According to PET-OMAD-S (machine-learned potential), NbPd₃Ta [No. 63] (using the TaNbAu₃ cell parameters) (remark: without LO-TO splitting) has a top zone-centre optical mode of 191 cm-1. At the DFT-r2SCAN level, SnSiO4 [I-4] (-3.6% uniaxial strain along [100], other dimensions held) shows a total energy per atom referenced to zero strain of 4.116 meV atom⁻¹ and a longitudinal stress in uniaxial tension (+) or compression (−) of -1.638 GPa. At the DFT-r2SCAN level, Nb₅Pt [No. 12] shows a N(E) within ~0.2 eV of EF of 0.755 states/eV per atom. According to SOGGA11, Mo₂Pb₃Sb [No. 42] has a N(E) within ~0.2 eV of EF of 0.603 states/eV per atom. According to SevenNet-0 (machine-learned potential), AlAsGa₂Sb₂ [No. 44] has a bulk modulus B of 48 GPa. According to mBJ, ordered Mg₀.₂Cd₀.₈S [No. 160] (-2.4% equibiaxial strain in (11-20)) has a computed smallest valence-to-conduction band gap at the same k-point of 2.756 eV. According to SevenNet-0 (machine-learned potential), ordered In₀.₂₅Ga₀.₅Al₀.₂₅P [No. 121] (remark: without LO-TO splitting) has a top zone-centre optical mode of 397 cm-1. According to SCAN, AlPd₂Sr [No. 194] has a computed electronic band gap of 0.00 eV. According to DFT-PBEsol, AlCuPd₂ [No. 123] has an ab-plane ρ × λ of 22.77 10⁻¹⁶ Ω m² and a ρ × λ parallel to the c axis of 13.11 10⁻¹⁶ Ω m². At the PET-MAD-S 1.6 (machine-learned potential) level, ordered In₀.₈Ga₀.₂P₀.₈As₀.₂ [No. 44] shows a Hill-averaged shear modulus GH of 32.60 GPa, an E_Hill of 83.80 GPa, a Poisson's ratio from the Hill-averaged bulk and shear moduli of 0.285, a hardness (Vickers, empirical estimate) of 4.923 GPa, a polycrystalline longitudinal elastic wave velocity vl of 4.743 km s⁻¹ and a polycrystalline shear wave velocity of 2.600 km s⁻¹. According to HSE03, CY [No. 166] has a computed electronic band gap of 0.00 eV. At the DFT-PBEsol level, O₄VY [No. 141] (pressure: 1.5 GPa) (remark: without LO-TO splitting) shows a top zone-centre optical mode of 907 cm-1. When O4VY (I41/amd) at ambient pressure is measured, the highest zone-centre phonon is 890 cm⁻¹ (spontaneous Raman). According to DFT-r2SCAN, SrYZn₂ [No. 225] has an electronic mean free path at T = 300 K of 4.162 nm. At the PET-MAD-S 1.6 (machine-learned potential) level, Mg2ZnCd3Se3Te3 [Cm] shows a volume per atom of 30.1 Å3/atom. According to r2SCAN+rVV10, C₄Hg₄N₇P [No. 1] has a volume per atom of 16.4 Å3/atom. At the DD-PBE0 level, ordered Mg₀.₄Cd₀.₆Se [No. 166] shows a computed electronic band gap of 1.04 eV.